Compound; Space group; Case; observed; Method; Remark; Result
hexagonal YGaO3; P6_3cm, hexagonal; -; -; Boltzmann equation in r2SCAN; -; "ratio of coherence conductivity κc to total lattice thermal conductivity κL at 300 K (BTE with the r2SCAN functional) 6.83 %; highest-to-lowest directional ratio of lattice thermal conductivity κl at 300 K obtained by solving the BTE with r2SCAN force constants 1.54; smallest principal value of the lattice thermal conductivity tensor at 300 K calculated with the r²SCAN functional 9.50 W/(m·K); average phonon broadening relative to mode frequency at 300 K from the BTE with the r2SCAN functional 2.78 %; orientation-averaged phonon thermal conductivity at 300 K from r²SCAN Boltzmann transport calculations 11.27 W/(m·K)"
trigonal RbRhTe2; P-3m1, trigonal; -; -; PBEsol, with the gap widened to HSE06's; -; "high-frequency dielectric constant with the band gap corrected to the HSE06 value 12.2; total (electronic + ionic) dielectric constant with the gap shifted to that of HSE06 13.9"
monoclinic VMn5Al2Si10; P2, monoclinic; -; -; r2SCAN; -; bulk elastic modulus 162 GPa
trigonal LaAl3N4; P3_121, trigonal; -; -; r2SCAN; -; calculated minimum direct band gap 2.40 eV
rhombohedral AlRe3O12 (aluminum perrhenate); R3, rhombohedral; -; -; r2SCANh; -; calculated energy band gap 5.35 eV
Cs2Li2SnO4; P-1; -; -; HSE06; -; "calculated minimum direct band gap 4.36 eV; calculated electronic band gap Eg with SOC included 4.33 eV; volumetric mass density 4.64 g/cc; E_hull (compound itself excluded from the hull) 7 meV per atom"
rhombohedral NbTc2N2; R-3m, rhombohedral; -; -; vdW-DF-cx; -; net spin moment 0.00 μ_B/atom
rhombohedral K4Ba3Bi7O21; R-3m, rhombohedral; -; -; r2SCAN+rVV10; -; "volumetric mass density 7.35 g/cc; E_hull (compound itself excluded from the hull) 0 meV per atom; E_coh 4.19 eV per atom; electronic DOS g(EF) 0.06 per eV per atom"
tetragonal CuPN2; I-42d, tetragonal; carriers: holes; -; PBEsol, with HSE06's band energies; -; "relative contribution of acoustic modes to the resistivity of holes, to the nearest 5% 5 %; hole DOS effective mass from the HSE06 band structure 6.27 mₑ"
h-magnesium oxide; -; -; MgO (rocksalt, Fm-3m): bulk modulus 161.6 GPa (single crystal, ultrasonic resonance); r2SCAN; -; bulk elastic modulus 138 GPa
β-Ta; P42/mnm; (210) surface; Ta (bcc, Im-3m): mean surface energy 2.9 J/m² (best value, extrapolated to 0 K); r2SCAN; -; surface energy γ 2.85 J m⁻²
HgSn3SbAs; P21/m; -; -; linear response in r2SCAN; -; electron-phonon coupling strength 1.00
orthorhombic Be2PH; Pmc2_1, orthorhombic; -; -; r2SCAN+rVV10; -; net spin moment 0.00 μ_B/atom
monoclinic SrMg2TeO6; C2/m, monoclinic; temperature: 300; -; Boltzmann equation in PET-MAD, on a structure that the potential relaxed and DFT didn't; -; "average phonon thermal conductivity at 300 K from Boltzmann transport with an ML potential 7.71 W/(m·K); lattice thermal conductivity along the most conductive direction at 300 K from the Boltzmann transport equation with a machine-learned potential 9.93 W/(m·K); lowest directional lattice thermal conductivity at 300 K from the Boltzmann transport equation with a machine-learning interatomic potential 5.63 W/(m·K); lattice thermal conductivity anisotropy ratio κ_max/κ_min at 300 K (BTE, machine-learned potential) 1.76; direction-averaged LTC in the isotopically pure limit at 300 K (MLP-based phonon BTE) 7.84 W/(m·K); phonon ⟨Γ/ω⟩ at 300 K (MLIP, BTE) 1.45 %"
KNaSb2Se2S2; P1; -; -; HSE06; -; calculated energy band gap 1.54 eV
hexagonal PmNi3Ge2; P6/mmm, hexagonal; -; -; r2SCAN; -; volume 15.2 Å3/atom
orthorhombic MgAlBO4; Imma, orthorhombic; -; -; r2SCAN; -; net spin moment 0.00 μ_B/atom
triclinic (BF3)(CF4)2(SeF4); P1, triclinic; gap: G0W0; -; G₀W₀@r2SCAN; -; calculated smallest direct gap from G₀W₀, neglecting the electron–hole interaction 9.98 eV
cubic LiSc3C(2 1 0); Pm-3m, cubic; -; -; r2SCAN; -; work function 3.09 eV
hexagonal Sc2B2Se(11-23); P-6m2, hexagonal; -; -; r2SCAN; -; work function 3.59 eV
orthorhombic YZr2Ni3InBi2; Imm2, orthorhombic; temperature: 300; -; Boltzmann equation in PET-MAD, on a structure that the potential relaxed and DFT didn't; -; "average phonon thermal conductivity at 300 K from Boltzmann transport with an ML potential 5.33 W/(m·K); lattice thermal conductivity along the most conductive direction at 300 K from the Boltzmann transport equation with a machine-learned potential 5.95 W/(m·K); lowest directional lattice thermal conductivity at 300 K from the Boltzmann transport equation with a machine-learning interatomic potential 4.45 W/(m·K); lattice thermal conductivity anisotropy ratio κ_max/κ_min at 300 K (BTE, machine-learned potential) 1.34; direction-averaged LTC in the isotopically pure limit at 300 K (MLP-based phonon BTE) 5.37 W/(m·K); phonon ⟨Γ/ω⟩ at 300 K (MLIP, BTE) 1.00 %"
orthorhombic PbMnGeO5; Pbam, orthorhombic; -; -; r2SCAN+U; -; "G 70 GPa; E-modulus 182 GPa"
orthorhombic MnGaN2; Pna2_1, orthorhombic; -; -; r2SCAN with the gap of HSE06, with independent particles; -; "thin-film extinction coefficient (k) at λ = 193 nm 1.36; n_film(193 nm) 2.29"
BaSr2V2O8; R-3m; -; -; HSE06; -; calculated energy band gap 5.44 eV
monoclinic Pd3Se4; C2/m, monoclinic; -; -; LDA; -; "G 28 GPa; E-modulus 77 GPa"
RbAgIn2Se4; C2/c; temperature: 300; -; Boltzmann equation in PET-MAD, on a structure that the potential relaxed and DFT didn't; -; "average phonon thermal conductivity at 300 K from Boltzmann transport with an ML potential 0.50 W/(m·K); lattice thermal conductivity along the most conductive direction at 300 K from the Boltzmann transport equation with a machine-learned potential 0.62 W/(m·K); lowest directional lattice thermal conductivity at 300 K from the Boltzmann transport equation with a machine-learning interatomic potential 0.35 W/(m·K); lattice thermal conductivity anisotropy ratio κ_max/κ_min at 300 K (BTE, machine-learned potential) 1.76; direction-averaged LTC in the isotopically pure limit at 300 K (MLP-based phonon BTE) 0.50 W/(m·K); phonon ⟨Γ/ω⟩ at 300 K (MLIP, BTE) 3.73 %"
rhombohedral ordered Mg0.5Hg0.5S; R-3m, rhombohedral; -; -; HSEsol; without LO-TO splitting; highest Γ-point phonon frequency 403 cm^-1
monoclinic ordered Mg0.25Zn0.75Sb; Pc, monoclinic; temperature: 600, bands: hse06, carriers: holes, doping: 19; -; perturbation theory (r2SCAN); -; ε∞ used in AMSET 19.1
AlCrV2O8; C2/m; -; -; HSE06, on the structure from r2SCAN+U, of the electrons alone, at long wavelengths; -; "birefringence magnitude 0.078; n 2.037"
monoclinic AgFePt2O6; C2/m, monoclinic; -; -; r2SCAN+U; -; "G 23 GPa; E-modulus 61 GPa"
monoclinic Si3O6I; C2/m, monoclinic; -; -; r2SCAN; -; "volumetric mass density 2.59 g/cc; E_hull (compound itself excluded from the hull) 29 meV per atom; E_coh 5.92 eV per atom"
monoclinic BaSn3S4(0 0 1); Pm, monoclinic; -; -; r2SCAN+rVV10; -; surface energy γ 0.56 J m⁻²